Computed values

1. Ca5Sn2As6 (Pbam): r2SCAN+rVV10 atomic volume 25.4 Å³ per atom
2. Pr2ScNbO7 (Imma): r2SCAN meta-GGA electron polaron level depth (E_CBM − ε_pol) 1.64 eV, electron self-trapping energy 0.64 eV
3. Zr3Tl2B4(0001) (R-3m, no. 166): r2SCAN meta-GGA (remark: perhaps lowered by a distortion) specific surface energy 0.70 J m-2
4. Ag2SnSeS2 (Cmc21, no. 36): HSE06 hybrid DFT computed electronic band gap 1.04 eV
5. Co6Pt18BP3 (P4/mmm, no. 123): r2SCAN meta-GGA formation energy from the elements -0.24 eV atom⁻¹
6. Zr3Au2N2 (P63/mmc, no. 194): r2SCAN meta-GGA magnetization M 0.00 μB/atom
7. ZrPdHg (Pnma, no. 62): r2SCAN meta-GGA bulk modulus B 133 GPa
8. Ta5Pt2 (I4/mmm), (001) surface: r2SCAN meta-GGA specific surface energy 2.02 J m-2
9. Na5TaWSe8 (P-4, no. 81): r2SCAN+rVV10 shear modulus G 7 GPa, E-modulus 20 GPa
10. zinc cyanamide (P4122, no. 91): r2SCAN meta-GGA atomic volume 12.7 Å³ per atom; vs expt.: ZnCN2 (I-42d): volume = 13.16 Å³/atom (293 K, diffraction)
11. AuScO2 (R-3m, no. 166): HSE06 hybrid DFT computed direct band gap 2.95 eV, computed band gap with SOC 2.69 eV, D_calc 8.23 g/cc, decomposition energy (negative if stable) 18 meV atom⁻¹
12. Zr3As(112) (Cmcm, no. 63): r2SCAN meta-GGA electron work function 3.77 eV
13. Y3BiO3 (C2/m), (20-1) surface: r2SCAN meta-GGA specific surface energy 1.00 J m-2
14. HgMn3O7(001) (P-1, no. 2), on: cation: r2SCAN+U H2O adsorption energy at a metal or metalloid cation site -0.98 eV, NH3 adsorption energy at a metal or metalloid cation site -1.45 eV, adsorption energy difference (H2O minus NH3) at a metal or metalloid cation site 0.46 eV
15. boron nitride (P-62c, no. 190): r2SCAN+D4 barrier height for layer gliding 0.02 meV/Å², sliding barrier ΔE_slide (larger value if there are two inequivalent gaps) 0.02 meV/Å²
16. Sr4AsTe2Br (I4/mmm, no. 139): r2SCAN+rVV10 formation energy from the elements -1.93 eV atom⁻¹